| formula | symmetry | case | theory | remark | result | experiment |
|---|---|---|---|---|---|---|
| Cu2O2Pb | C2/c, #15 | temperature: 300 | r2SCAN+U | - | lattice thermal conductivity in its best direction at 300 K by the Boltzmann equation in r2SCAN+U 3.66 W/(m K); mean lattice thermal conductivity with one isotope of each element at 300 K by the Boltzmann equation in r2SCAN+U 3.02 W/(m K); share of the heat-carrying phonons' scattering that is by four-phonon collisions at 300 K by the Boltzmann equation in r2SCAN+U 20.1 %; free path beyond which half of the heat is carried at 300 K by the Boltzmann equation in r2SCAN+U 19.8 nm; lattice thermal conductivity along a at 300 K by the Boltzmann equation in r2SCAN+U 3.53 W/(m K); lattice thermal conductivity along b at 300 K by the Boltzmann equation in r2SCAN+U 2.62 W/(m K) | - |
| Mg4NiO5 | I4/mmm | temperature: 300 | r2SCAN+U | without scattering by spins | lattice thermal conductivity in its best direction at 300 K by the Boltzmann equation in r2SCAN+U 34.08 W/(m K); mean lattice thermal conductivity with one isotope of each element at 300 K by the Boltzmann equation in r2SCAN+U 32.69 W/(m K); lattice thermal conductivity along a at 300 K by the Boltzmann equation in r2SCAN+U 34.08 W/(m K); lattice thermal conductivity along b at 300 K by the Boltzmann equation in r2SCAN+U 34.08 W/(m K); lattice thermal conductivity along c at 300 K by the Boltzmann equation in r2SCAN+U 23.82 W/(m K) | - |
| BeMnO2 | I-42d | temperature: 300, grain: 20 | r2SCAN+U | without scattering by spins | lattice thermal conductivity in its best direction at 300 K by the Boltzmann equation in r2SCAN+U 24.42 W/(m K); mean lattice thermal conductivity with one isotope of each element at 300 K by the Boltzmann equation in r2SCAN+U 22.85 W/(m K); lattice thermal conductivity along a at 300 K by the Boltzmann equation in r2SCAN+U 24.42 W/(m K); lattice thermal conductivity along b at 300 K by the Boltzmann equation in r2SCAN+U 24.42 W/(m K); lattice thermal conductivity along c at 300 K by the Boltzmann equation in r2SCAN+U 19.66 W/(m K) | - |
| delafossite CuFeO2 | R-3m | temperature: 300 | r2SCAN+U | without scattering by spins | lattice thermal conductivity in its best direction at 300 K by the Boltzmann equation in r2SCAN+U 33.46 W/(m K); mean lattice thermal conductivity with one isotope of each element at 300 K by the Boltzmann equation in r2SCAN+U 22.50 W/(m K); lattice thermal conductivity along a at 300 K by the Boltzmann equation in r2SCAN+U 16.52 W/(m K); lattice thermal conductivity along b at 300 K by the Boltzmann equation in r2SCAN+U 16.52 W/(m K); lattice thermal conductivity along c at 300 K by the Boltzmann equation in r2SCAN+U 33.46 W/(m K) | thermal conductivity 8.6 W/(m K) (301 K) |
| CuPdO2 | Pmmm | temperature: 300 | r2SCAN+U | without scattering by electrons or spins | lattice thermal conductivity in its best direction at 300 K by the Boltzmann equation in r2SCAN+U 70.79 W/(m K); mean lattice thermal conductivity with one isotope of each element at 300 K by the Boltzmann equation in r2SCAN+U 53.05 W/(m K); lattice thermal conductivity along a at 300 K by the Boltzmann equation in r2SCAN+U 42.20 W/(m K); lattice thermal conductivity along b at 300 K by the Boltzmann equation in r2SCAN+U 70.79 W/(m K); lattice thermal conductivity along c at 300 K by the Boltzmann equation in r2SCAN+U 35.78 W/(m K) | - |
| langbeinite-type Cs2Mo3Ni2O12 | - | temperature: 300 | r2SCAN+U | without scattering by spins | lattice thermal conductivity in its best direction at 300 K by the Boltzmann equation in r2SCAN+U 0.93 W/(m K); mean lattice thermal conductivity with one isotope of each element at 300 K by the Boltzmann equation in r2SCAN+U 0.94 W/(m K); lattice thermal conductivity along a at 300 K by the Boltzmann equation in r2SCAN+U 0.93 W/(m K); lattice thermal conductivity along b at 300 K by the Boltzmann equation in r2SCAN+U 0.93 W/(m K); lattice thermal conductivity along c at 300 K by the Boltzmann equation in r2SCAN+U 0.93 W/(m K) | - |
| Mg4O5V | R-3m, #166 | temperature: 300 | r2SCAN+U | without scattering by spins | lattice thermal conductivity in its best direction at 300 K by the Boltzmann equation in r2SCAN+U 31.24 W/(m K); mean lattice thermal conductivity with one isotope of each element at 300 K by the Boltzmann equation in r2SCAN+U 29.87 W/(m K); lattice thermal conductivity along a at 300 K by the Boltzmann equation in r2SCAN+U 31.24 W/(m K); lattice thermal conductivity along b at 300 K by the Boltzmann equation in r2SCAN+U 31.24 W/(m K); lattice thermal conductivity along c at 300 K by the Boltzmann equation in r2SCAN+U 19.59 W/(m K) | - |
| F6FeZn2 | C2/m, #12 | temperature: 300 | r2SCAN+U | without scattering by spins | lattice thermal conductivity in its best direction at 300 K by the Boltzmann equation in r2SCAN+U 6.87 W/(m K); mean lattice thermal conductivity with one isotope of each element at 300 K by the Boltzmann equation in r2SCAN+U 4.51 W/(m K); lattice thermal conductivity along a at 300 K by the Boltzmann equation in r2SCAN+U 3.57 W/(m K); lattice thermal conductivity along b at 300 K by the Boltzmann equation in r2SCAN+U 6.87 W/(m K); lattice thermal conductivity along c at 300 K by the Boltzmann equation in r2SCAN+U 3.19 W/(m K) | - |
| AuCuO2 | P2_1/c, #14 | temperature: 300 | r2SCAN+U | - | lattice thermal conductivity in its best direction at 300 K by the Boltzmann equation in r2SCAN+U 15.15 W/(m K); mean lattice thermal conductivity with one isotope of each element at 300 K by the Boltzmann equation in r2SCAN+U 11.75 W/(m K); share of the heat-carrying phonons' scattering that is by four-phonon collisions at 300 K by the Boltzmann equation in r2SCAN+U 18.2 %; free path beyond which half of the heat is carried at 300 K by the Boltzmann equation in r2SCAN+U 24.0 nm; lattice thermal conductivity along a at 300 K by the Boltzmann equation in r2SCAN+U 9.41 W/(m K); lattice thermal conductivity along b at 300 K by the Boltzmann equation in r2SCAN+U 10.26 W/(m K) | - |
| γ-Ni2O4Si | - | temperature: 300 | r2SCAN+U+rVV10 | without scattering by spins | lattice thermal conductivity in its best direction at 300 K by the Boltzmann equation in r2SCAN+U 30.89 W/(m K); mean lattice thermal conductivity with one isotope of each element at 300 K by the Boltzmann equation in r2SCAN+U 31.74 W/(m K); lattice thermal conductivity along a at 300 K by the Boltzmann equation in r2SCAN+U 30.89 W/(m K); lattice thermal conductivity along b at 300 K by the Boltzmann equation in r2SCAN+U 30.89 W/(m K); lattice thermal conductivity along c at 300 K by the Boltzmann equation in r2SCAN+U 30.89 W/(m K) | - |
| Ag4Mn3O8 | P4_12_12, #92 | temperature: 300 | r2SCAN+U | without scattering by spins | lattice thermal conductivity in its best direction at 300 K by the Boltzmann equation in r2SCAN+U 0.90 W/(m K); mean lattice thermal conductivity with one isotope of each element at 300 K by the Boltzmann equation in r2SCAN+U 0.89 W/(m K); lattice thermal conductivity along a at 300 K by the Boltzmann equation in r2SCAN+U 0.90 W/(m K); lattice thermal conductivity along b at 300 K by the Boltzmann equation in r2SCAN+U 0.90 W/(m K); lattice thermal conductivity along c at 300 K by the Boltzmann equation in r2SCAN+U 0.84 W/(m K) | - |
| MgNiO2 | I41/amd | temperature: 300 | r2SCAN+U | without scattering by spins | lattice thermal conductivity in its best direction at 300 K by the Boltzmann equation in r2SCAN+U 38.87 W/(m K); mean lattice thermal conductivity with one isotope of each element at 300 K by the Boltzmann equation in r2SCAN+U 38.81 W/(m K); lattice thermal conductivity along a at 300 K by the Boltzmann equation in r2SCAN+U 38.87 W/(m K); lattice thermal conductivity along b at 300 K by the Boltzmann equation in r2SCAN+U 38.87 W/(m K); lattice thermal conductivity along c at 300 K by the Boltzmann equation in r2SCAN+U 35.42 W/(m K) | - |
| NiO2Pd | I4_122, #98 | temperature: 300 | r2SCAN+U | without scattering by spins | lattice thermal conductivity in its best direction at 300 K by the Boltzmann equation in r2SCAN+U 28.20 W/(m K); mean lattice thermal conductivity with one isotope of each element at 300 K by the Boltzmann equation in r2SCAN+U 29.02 W/(m K); lattice thermal conductivity along a at 300 K by the Boltzmann equation in r2SCAN+U 28.20 W/(m K); lattice thermal conductivity along b at 300 K by the Boltzmann equation in r2SCAN+U 28.20 W/(m K); lattice thermal conductivity along c at 300 K by the Boltzmann equation in r2SCAN+U 26.79 W/(m K) | - |
| B2NiO6Si | R-3, #148 | temperature: 300 | r2SCAN+U | without scattering by spins | lattice thermal conductivity in its best direction at 300 K by the Boltzmann equation in r2SCAN+U 25.03 W/(m K); mean lattice thermal conductivity with one isotope of each element at 300 K by the Boltzmann equation in r2SCAN+U 23.47 W/(m K); lattice thermal conductivity along a at 300 K by the Boltzmann equation in r2SCAN+U 25.03 W/(m K); lattice thermal conductivity along b at 300 K by the Boltzmann equation in r2SCAN+U 25.03 W/(m K); lattice thermal conductivity along c at 300 K by the Boltzmann equation in r2SCAN+U 18.58 W/(m K) | - |
| Al2MnO4 spinel | - | temperature: 300 | r2SCAN+U | without scattering by spins | lattice thermal conductivity in its best direction at 300 K by the Boltzmann equation in r2SCAN+U 18.80 W/(m K); mean lattice thermal conductivity with one isotope of each element at 300 K by the Boltzmann equation in r2SCAN+U 18.81 W/(m K); lattice thermal conductivity along a at 300 K by the Boltzmann equation in r2SCAN+U 18.80 W/(m K); lattice thermal conductivity along b at 300 K by the Boltzmann equation in r2SCAN+U 18.80 W/(m K); lattice thermal conductivity along c at 300 K by the Boltzmann equation in r2SCAN+U 18.80 W/(m K) | - |
| Al3CrO6 | R3, #146 | temperature: 300, grain: 20 | r2SCAN+U | without scattering by spins | lattice thermal conductivity in its best direction at 300 K by the Boltzmann equation in r2SCAN+U 29.77 W/(m K); mean lattice thermal conductivity with one isotope of each element at 300 K by the Boltzmann equation in r2SCAN+U 28.81 W/(m K); lattice thermal conductivity along a at 300 K by the Boltzmann equation in r2SCAN+U 28.17 W/(m K); lattice thermal conductivity along b at 300 K by the Boltzmann equation in r2SCAN+U 28.17 W/(m K); lattice thermal conductivity along c at 300 K by the Boltzmann equation in r2SCAN+U 29.77 W/(m K) | - |
| NaCuO2 | C2/m | temperature: 300 | r2SCAN+U | - | lattice thermal conductivity in its best direction at 300 K by the Boltzmann equation in r2SCAN+U 40.04 W/(m K); mean lattice thermal conductivity with one isotope of each element at 300 K by the Boltzmann equation in r2SCAN+U 18.73 W/(m K); share of the heat-carrying phonons' scattering that is by four-phonon collisions at 300 K by the Boltzmann equation in r2SCAN+U 13.4 %; free path beyond which half of the heat is carried at 300 K by the Boltzmann equation in r2SCAN+U 24.8 nm; lattice thermal conductivity along a at 300 K by the Boltzmann equation in r2SCAN+U 6.31 W/(m K); lattice thermal conductivity along b at 300 K by the Boltzmann equation in r2SCAN+U 40.04 W/(m K) | - |
| TaV3O6 | R3 | temperature: 300 | r2SCAN+U | without scattering by spins | lattice thermal conductivity in its best direction at 300 K by the Boltzmann equation in r2SCAN+U 15.28 W/(m K); mean lattice thermal conductivity with one isotope of each element at 300 K by the Boltzmann equation in r2SCAN+U 14.31 W/(m K); lattice thermal conductivity along a at 300 K by the Boltzmann equation in r2SCAN+U 13.82 W/(m K); lattice thermal conductivity along b at 300 K by the Boltzmann equation in r2SCAN+U 13.82 W/(m K); lattice thermal conductivity along c at 300 K by the Boltzmann equation in r2SCAN+U 15.28 W/(m K) | - |
| AuCoO2 | R-3m, #166 | temperature: 300 | r2SCAN+U | - | lattice thermal conductivity in its best direction at 300 K by the Boltzmann equation in r2SCAN+U 86.03 W/(m K); mean lattice thermal conductivity with one isotope of each element at 300 K by the Boltzmann equation in r2SCAN+U 72.91 W/(m K); share of the heat-carrying phonons' scattering that is by four-phonon collisions at 300 K by the Boltzmann equation in r2SCAN+U 9.6 %; free path beyond which half of the heat is carried at 300 K by the Boltzmann equation in r2SCAN+U 99.8 nm; lattice thermal conductivity along a at 300 K by the Boltzmann equation in r2SCAN+U 86.03 W/(m K); lattice thermal conductivity along b at 300 K by the Boltzmann equation in r2SCAN+U 86.03 W/(m K) | - |
| Mo2O6W | P-31m, #162 | temperature: 300 | r2SCAN+U | without scattering by spins | lattice thermal conductivity in its best direction at 300 K by the Boltzmann equation in r2SCAN+U 41.67 W/(m K); mean lattice thermal conductivity with one isotope of each element at 300 K by the Boltzmann equation in r2SCAN+U 35.49 W/(m K); lattice thermal conductivity along a at 300 K by the Boltzmann equation in r2SCAN+U 31.04 W/(m K); lattice thermal conductivity along b at 300 K by the Boltzmann equation in r2SCAN+U 31.04 W/(m K); lattice thermal conductivity along c at 300 K by the Boltzmann equation in r2SCAN+U 41.67 W/(m K) | - |
| KCuO2 | Cmcm | temperature: 300 | r2SCAN+U | - | lattice thermal conductivity in its best direction at 300 K by the Boltzmann equation in r2SCAN+U 13.32 W/(m K); mean lattice thermal conductivity with one isotope of each element at 300 K by the Boltzmann equation in r2SCAN+U 6.35 W/(m K); share of the heat-carrying phonons' scattering that is by four-phonon collisions at 300 K by the Boltzmann equation in r2SCAN+U 14.6 %; free path beyond which half of the heat is carried at 300 K by the Boltzmann equation in r2SCAN+U 8.4 nm; lattice thermal conductivity along a at 300 K by the Boltzmann equation in r2SCAN+U 2.07 W/(m K); lattice thermal conductivity along b at 300 K by the Boltzmann equation in r2SCAN+U 3.41 W/(m K) | - |
| Mn2V3F10 | C2/m | temperature: 300 | r2SCAN+U | without scattering by spins | lattice thermal conductivity in its best direction at 300 K by the Boltzmann equation in r2SCAN+U 8.90 W/(m K); mean lattice thermal conductivity with one isotope of each element at 300 K by the Boltzmann equation in r2SCAN+U 5.65 W/(m K); lattice thermal conductivity along a at 300 K by the Boltzmann equation in r2SCAN+U 4.09 W/(m K); lattice thermal conductivity along b at 300 K by the Boltzmann equation in r2SCAN+U 8.90 W/(m K); lattice thermal conductivity along c at 300 K by the Boltzmann equation in r2SCAN+U 4.12 W/(m K) | - |
| In2Ni2O7 | Fd-3m, #227 | temperature: 300, grain: 50 | r2SCAN+U | - | lattice thermal conductivity in its best direction at 300 K by the Boltzmann equation in r2SCAN+U 7.41 W/(m K); mean lattice thermal conductivity with one isotope of each element at 300 K by the Boltzmann equation in r2SCAN+U 7.44 W/(m K); share of the heat-carrying phonons' scattering that is by four-phonon collisions at 300 K by the Boltzmann equation in r2SCAN+U 12.7 %; free path beyond which half of the heat is carried at 300 K by the Boltzmann equation in r2SCAN+U 55.5 nm; lattice thermal conductivity along a at 300 K by the Boltzmann equation in r2SCAN+U 7.41 W/(m K); lattice thermal conductivity along b at 300 K by the Boltzmann equation in r2SCAN+U 7.41 W/(m K) | - |
| CuIrO2 | R-3m, #166 | temperature: 300 | r2SCAN+U | - | lattice thermal conductivity in its best direction at 300 K by the Boltzmann equation in r2SCAN+U 75.63 W/(m K); mean lattice thermal conductivity with one isotope of each element at 300 K by the Boltzmann equation in r2SCAN+U 69.74 W/(m K); share of the heat-carrying phonons' scattering that is by four-phonon collisions at 300 K by the Boltzmann equation in r2SCAN+U 18.6 %; free path beyond which half of the heat is carried at 300 K by the Boltzmann equation in r2SCAN+U 108.8 nm; lattice thermal conductivity along a at 300 K by the Boltzmann equation in r2SCAN+U 75.63 W/(m K); lattice thermal conductivity along b at 300 K by the Boltzmann equation in r2SCAN+U 75.63 W/(m K) | - |
| Mg15Ni14O32 | R32, #155 | temperature: 300 | r2SCAN+U | without scattering by spins | lattice thermal conductivity in its best direction at 300 K by the Boltzmann equation in r2SCAN+U 10.04 W/(m K); mean lattice thermal conductivity with one isotope of each element at 300 K by the Boltzmann equation in r2SCAN+U 9.59 W/(m K); lattice thermal conductivity along a at 300 K by the Boltzmann equation in r2SCAN+U 9.25 W/(m K); lattice thermal conductivity along b at 300 K by the Boltzmann equation in r2SCAN+U 9.25 W/(m K); lattice thermal conductivity along c at 300 K by the Boltzmann equation in r2SCAN+U 10.04 W/(m K) | - |
| NiO8Zn7 | R3m, #160 | temperature: 300 | r2SCAN+U | without scattering by spins | lattice thermal conductivity in its best direction at 300 K by the Boltzmann equation in r2SCAN+U 3.60 W/(m K); mean lattice thermal conductivity with one isotope of each element at 300 K by the Boltzmann equation in r2SCAN+U 3.66 W/(m K); lattice thermal conductivity along a at 300 K by the Boltzmann equation in r2SCAN+U 3.60 W/(m K); lattice thermal conductivity along b at 300 K by the Boltzmann equation in r2SCAN+U 3.60 W/(m K); lattice thermal conductivity along c at 300 K by the Boltzmann equation in r2SCAN+U 3.46 W/(m K) | - |
| Bi2NiO4 | P4/ncc, #130 | temperature: 300 | r2SCAN+U | - | lattice thermal conductivity in its best direction at 300 K by the Boltzmann equation in r2SCAN+U 6.43 W/(m K); mean lattice thermal conductivity with one isotope of each element at 300 K by the Boltzmann equation in r2SCAN+U 6.14 W/(m K); share of the heat-carrying phonons' scattering that is by four-phonon collisions at 300 K by the Boltzmann equation in r2SCAN+U 6.3 %; free path beyond which half of the heat is carried at 300 K by the Boltzmann equation in r2SCAN+U 79.3 nm; lattice thermal conductivity along a at 300 K by the Boltzmann equation in r2SCAN+U 5.97 W/(m K); lattice thermal conductivity along b at 300 K by the Boltzmann equation in r2SCAN+U 5.97 W/(m K) | - |
| AgCu3O2 | I4_132, #214 | temperature: 300 | r2SCAN+U | - | lattice thermal conductivity in its best direction at 300 K by the Boltzmann equation in r2SCAN+U 1.54 W/(m K); mean lattice thermal conductivity with one isotope of each element at 300 K by the Boltzmann equation in r2SCAN+U 1.57 W/(m K); share of the heat-carrying phonons' scattering that is by four-phonon collisions at 300 K by the Boltzmann equation in r2SCAN+U 22.7 %; free path beyond which half of the heat is carried at 300 K by the Boltzmann equation in r2SCAN+U 3.6 nm; lattice thermal conductivity along a at 300 K by the Boltzmann equation in r2SCAN+U 1.54 W/(m K); lattice thermal conductivity along b at 300 K by the Boltzmann equation in r2SCAN+U 1.54 W/(m K) | - |
| 3R-AgFeO2 | - | temperature: 300, grain: 50 | r2SCAN+U | without scattering by spins | lattice thermal conductivity in its best direction at 300 K by the Boltzmann equation in r2SCAN+U 26.54 W/(m K); mean lattice thermal conductivity with one isotope of each element at 300 K by the Boltzmann equation in r2SCAN+U 20.43 W/(m K); lattice thermal conductivity along a at 300 K by the Boltzmann equation in r2SCAN+U 17.09 W/(m K); lattice thermal conductivity along b at 300 K by the Boltzmann equation in r2SCAN+U 17.09 W/(m K); lattice thermal conductivity along c at 300 K by the Boltzmann equation in r2SCAN+U 26.54 W/(m K) | - |
| Cu2NiO4Si | P2/m, #10 | temperature: 300 | r2SCAN+U | without scattering by spins | lattice thermal conductivity in its best direction at 300 K by the Boltzmann equation in r2SCAN+U 35.41 W/(m K); mean lattice thermal conductivity with one isotope of each element at 300 K by the Boltzmann equation in r2SCAN+U 26.27 W/(m K); lattice thermal conductivity along a at 300 K by the Boltzmann equation in r2SCAN+U 18.19 W/(m K); lattice thermal conductivity along b at 300 K by the Boltzmann equation in r2SCAN+U 23.03 W/(m K); lattice thermal conductivity along c at 300 K by the Boltzmann equation in r2SCAN+U 33.84 W/(m K) | - |
| zircon-type LuO4V | - | temperature: 300 | r2SCAN+U | - | lattice thermal conductivity in its best direction at 300 K by the Boltzmann equation in r2SCAN+U 7.53 W/(m K); mean lattice thermal conductivity with one isotope of each element at 300 K by the Boltzmann equation in r2SCAN+U 6.82 W/(m K); share of the heat-carrying phonons' scattering that is by four-phonon collisions at 300 K by the Boltzmann equation in r2SCAN+U 7.0 %; free path beyond which half of the heat is carried at 300 K by the Boltzmann equation in r2SCAN+U 27.5 nm; lattice thermal conductivity along a at 300 K by the Boltzmann equation in r2SCAN+U 6.45 W/(m K); lattice thermal conductivity along b at 300 K by the Boltzmann equation in r2SCAN+U 6.45 W/(m K) | thermal conductivity 7.96 W/(m K) (zircon type, along a) |
| F6MnNiZn | P4_2nm, #102 | temperature: 300 | r2SCAN+U | without scattering by spins | lattice thermal conductivity in its best direction at 300 K by the Boltzmann equation in r2SCAN+U 7.83 W/(m K); mean lattice thermal conductivity with one isotope of each element at 300 K by the Boltzmann equation in r2SCAN+U 6.79 W/(m K); lattice thermal conductivity along a at 300 K by the Boltzmann equation in r2SCAN+U 6.17 W/(m K); lattice thermal conductivity along b at 300 K by the Boltzmann equation in r2SCAN+U 6.17 W/(m K); lattice thermal conductivity along c at 300 K by the Boltzmann equation in r2SCAN+U 7.83 W/(m K) | - |